Calculated properties

r2SCAN meta-GGA run on B33 ZrNi (No. 63) finished: volume = 16.5 Å³ per atom [experimental value: volume = 16.65 Å³/atom (diffraction)]
DFT (PBE) run on KPbLuF6 (Amm2) finished: volume = 15.2 Å³ per atom
HSE06 hybrid DFT run on monoclinic TlIn3S5 (No. 12) finished: volume = 24.5 Å³ per atom [experimental value: volume = 23.56 Å³/atom (diffraction)]
r2SCAN+rVV10 run on rhombohedral Fe2In3Sn3O7 (No. 160) finished: volume = 16.4 Å³ per atom
r2SCAN meta-GGA run on hexagonal Sr2GaSi3 (No. 191) finished: volume = 23.2 Å³ per atom
r2SCAN+rVV10 run on Li5Mn2BiP2 (I4/mmm) finished: volume = 16.9 Å³ per atom
r2SCAN+rVV10 run on hexagonal LiSrBi (No. 194) finished: volume = 29.2 Å³ per atom
r2SCAN meta-GGA run on orthorhombic CaPrGa2 (No. 38) finished: volume = 26.5 Å³ per atom